r2SCAN+SOC gives Mg4LaY (space group F-43m) a density of states within about 0.2 eV of the Fermi level of 0.896 states/eV per atom.
r2SCAN+rVV10 gives Sn2As2Te5 (space group P-3m1) (+1% biaxial strain in the (0001) plane) a lowest optical phonon at the zone centre (negative if imaginary) of -50.78 cm⁻¹.
BEEF-vdW gives hcp In a density of states within about 0.2 eV of the Fermi level of 0.476 states/eV per atom, a Drude plasma energy (mean over directions) of 10.09 eV, a Drude plasma energy (in the basal plane) of 9.700 eV, a Drude plasma energy (along c) of 10.83 eV, a resistivity times mean free path, ρλ (mean over directions) of 7.200 10⁻¹⁶ Ω m² and a resistivity times mean free path, ρλ (in the basal plane) of 7.771 10⁻¹⁶ Ω m². As measured, In (I4/mmm) has a plasma energy of 10.9 eV (unrestricted Drude plus two-Lorentz fit).
r2SCAN+SOC predicts that Ag6AsPS8 (space group Pm) (-2.4% uniaxial strain along [100]) has a computed band gap of 1.07 eV.
SCAN+rVV10 gives VInSbF6 (space group P3) (+2% biaxial strain in the (0001) plane) a largest spin moment on one atom of 2.656 μB.
DFT-PBEsol gives orthorhombic NiGe (+1% uniaxial strain along [001]) (remark: without LO-TO splitting) a highest zone-center phonon of 278 cm⁻¹.
GFN1-xTB (tight binding) gives AlGa5N6 (space group R3) a lowest optical phonon at the zone centre (negative if imaginary) of 99.24 cm⁻¹.
MS1 predicts that AgAl4 (space group P-6m2) has a volume of 16.5 Å³ per atom.
DFT (LDA) gives TiMoSi4C6 (space group Pmm2) (remark: doubtful: it includes the strain energy of another functional's geometry) a formation energy of -0.04 eV per atom.
r2SCAN+D3(BJ) gives SiGe2P3 (space group P-1) a volume of 21.2 Å³ per atom.
DFT-HSE06 gives Cs2TlTaSe4 (space group I-42m) a computed band gap of 3.23 eV.
vdW-DF3-opt1 gives ordered Ge0.25Si0.75 (space group R3m) (+1.6% biaxial strain in the (0001) plane, other dimensions held) an energy relative to the unstrained cell of 6.964 meV/atom and a mean in-plane stress, positive in tension of 3.248 GPa.